Simulation summary

DFT-r2SCAN gives Si3C2 (space group Cm) (-0.8% biaxial strain in the (001) plane) a density of states within about 0.2 eV of the Fermi level of 0.130 states/eV per atom, an energy relative to the unstrained cell of 1.392 meV/atom and a mean in-plane stress, positive in tension of -2.377 GPa. DFT-PBEsol gives TaTiGe (space group Pmmn, orthorhombic) a longitudinal speed of sound in a polycrystal of 4.932 km/s, a transverse speed of sound in a polycrystal of 2.484 km/s and an elastic Debye temperature of 324.8 K. DFT-HSE06 gives aluminium antimonide (space group P42/mnm, tetragonal) (-1% uniaxial strain along [110]) a volume of 31 Å³/atom. In the lab, unstrained AlSb (F-43m) shows a volume of 28.86 Å³/atom (diffraction). rev-vdW-DF2 predicts that TiWS2Se2 (space group R3m, rhombohedral) (on the lattice of WSnS2Se2) has a density of states within about 0.2 eV of the Fermi level of 0.425 states/eV per atom. DFT-HSE06 gives Ga2Zn2MgBa (space group P-3m1, trigonal) an energy of formation of -0.3 eV/atom. HSE12s+SOC gives InZnPtBa (space group R3m, rhombohedral) (+1.5% uniaxial strain along [0001]) a theoretical band gap of 0.0 eV. PET-MAD-S 1.6 (machine-learned potential) gives digallium pentatelluride (space group I4/m, tetragonal) (-1.2% biaxial strain in the (001) plane) an energy relative to the unstrained cell of 1.079 meV/atom and a mean in-plane stress, positive in tension of -0.465 GPa. DFT-r2SCAN gives Ti2MgO4 (space group Fd-3m, cubic) (+2% biaxial strain in the (110) plane) a density of 3.970 g/cm³, a mean distance to the nearest neighbour of 1.994 Å, a shortest distance from O to its first shell of neighbours of 1.968 Å, a longest distance from O to its first shell of neighbours of 2.066 Å and a strain normal to the (110) plane of -2.039 %. As measured, unstrained Ti2MgO4 (spinel, Fd-3m) has a density of 4.05 g/cm³ (pycnometry). DFT-r2SCAN predicts that Pb2Rh (space group I4/mcm, tetragonal) has a volume of 22 Å³/atom. Experiment gives it a volume of 21.64 Å³/atom (diffraction). DD-RSH-CAM gives CdTa2O6 (space group Imm2) a theoretical smallest direct gap of 5.227 eV. EAM (force field) gives Cu2Ti3 (space group I4/mmm, tetragonal) (at 4 GPa) a lowest optical phonon at the zone centre (negative if imaginary) of 149.2 cm⁻¹. SevenNet-0+D3(BJ) (machine-learned potential) gives ordered In0.5Al0.25Ga0.25Sb0.25As0.75 (space group Cm, monoclinic) an energy of formation of -0.2 eV/atom.